Sc₃In₂N₅ in R-3m, rhombohedral, -0.8% biaxial strain in the (0001) plane by CHGNet 0.3.0 (machine-learned potential) → elastic strain energy 1.196 meV/atom, mean in-plane normal stress in the tension-positive convention -2.031 GPa
HgZnSe₂ in P-3m1, trigonal by PBEsol+D3(BJ) → harmonic average of the effective mass of holes over crystal directions 0.185 m0
LaPdFeGe₂ in F222, orthorhombic, -0.8% biaxial strain in the (001) plane by DFT (r2SCAN) → net magnetization 0.00 μB per atom
BaLiAgGeSe₄ in I-4, tetragonal, +2% uniaxial strain along [001] by DFT (r2SCAN) (remark: doubtful) → static dielectric constant 10.2
Pb2SeTe in R-3m by RPBE → volume per atom 33.9 Å³ per atom
SnSi₃C₂Ge₂ in Cm, monoclinic, -1% biaxial strain in the (001) plane by DFT (r2SCAN) → longest Si bond length in the first coordination shell 2.092 Å, strain perpendicular to the (001) plane 0.681 %
AlBN₂ in P3m1, trigonal, -1% uniaxial strain along [11-20] by DFT (PBEsol) → unit-cell edge length a 2.854 Å, unit cell dimension c 4.680 Å, ρ_calc 3.332 g/cm³, mean nearest-neighbour distance 1.637 Å, d_min(N–first shell) 1.516 Å, longest N bond length in the first coordination shell 1.894 Å
PbSnSeTe in P4/mmm, -1% biaxial strain in the (001) plane by DFT (PBE) → volume per atom 31.3 Å³ per atom
Li₉P₂N in R-3m, rhombohedral, +1.5% biaxial strain in the (10-10) plane by HSE06@PBE → theoretical band gap 1.74 eV
Ga₃AlP₂Sb₂ in Amm2, orthorhombic by PBEsol+D3 → volume per atom 24.2 Å³ per atom
Ba₂CeZrO₆ in P4/mmm, tetragonal, -1.2% uniaxial strain along [110] by SevenNet-0 (machine-learned potential) → elastic strain energy 1.480 meV/atom, uniaxial tensile stress (negative in compression) -2.410 GPa
NiPtSi₂ in P2₁, monoclinic, at 12 GPa by DFT (PBEsol) → volume per atom 12.2 Å³ per atom
Ru₄RhCo₃ in Pmm2, orthorhombic by SevenNet-l3i5 (machine-learned potential) → ΔH_f 0.12 eV atom⁻¹
KLaHfO₄ in P4/nmm, tetragonal by DFT (r2SCAN) → volume per atom 15.7 Å³ per atom
Nb₂O₅ (diniobium pentoxide) in Pmmn, orthorhombic by DFT (PBE) → relative energy E_rel (reference: Cmmm structure) -20.47 meV/atom
Ba2ZrSnO6 in P4/mmm by HSE06@PBE → theoretical minimum direct band gap 4.274 eV; vs experimental value: BaZr0.5Sn0.5O3 (alloy, Pm-3m): band gap 4.2 eV (UV-vis diffuse reflectance at room temperature)